DFT results

AuLuSi in P$\bar{6}$m2, +1.5% uniaxial strain parallel to [0001]
functional: r2SCAN+D4
N(E) within ~0.2 eV of E$_F$: 0.271 states/eV per atom

C$_7$H$_3$F$_2$N in P2$_1$/m
functional: r2SCAN+D3(BJ)
remark: doubtful
reciprocal of the direction-averaged inverse hole effective mass: 3.101 mₑ

LiSbO$_2$ in P4/nmm
functional: MACE-MPA-0+D3(BJ) (machine-learned potential)
lowest optical phonon frequency at Γ (imaginary shown as negative): -270.3 cm-1

NiMo$_2$As in P2$_1$/m
functional: MACE-MPA-0 (machine-learned potential)
modulus of rigidity (Hill average): 32.35 GPa
E$_{VRH}$: 92.20 GPa
Poisson's ratio ν$_H$ in the Hill approximation: 0.425
isotropic aggregate V$_P$: 5.060 km/s
transverse acoustic velocity v$_T$ in polycrystalline form: 1.826 km/s
Debye characteristic temperature from elastic data: 256.6 K

LiMgSrSi$_2$ in P4$_2$/mmc
functional: DFT-HSE06
remark: doubtful: it includes the strain energy of another functional's geometry
ΔH$_f$: -0.35 eV/atom

cadmium diphosphide in Pna2$_1$, biaxially strained by +1% in the (100) plane
functional: DFT-HSE06
lattice parameter a: 9.859 Å
lattice constant b: 5.493 Å
lattice parameter c: 5.252 Å
density: 4.072 g/cc
mean NN distance: 2.302 Å
shortest Cd–X distance (X in the first shell): 2.567 Å
lab value: CdP2 (Pna21): a = 9.9, b = 5.408, c = 5.171 Å (diffraction, on the paper's own axes); unstrained CdP2 (α, Pna21): density 4.18 g/cm³ (single crystal, X-ray)

MgCdSe2 in Amm2, +0.5% biaxial strain in the (100) plane
functional: PET-OMat-S (machine-learned potential)
total energy per atom referenced to zero strain: 0.165 meV atom⁻¹
half-trace of the in-plane stress tensor (compression negative): 0.171 GPa

TaNb$_2$SiGe$_5$ in C2
functional: DFT-r2SCAN
N(E) within ~0.2 eV of E$_F$: 0.356 states/eV per atom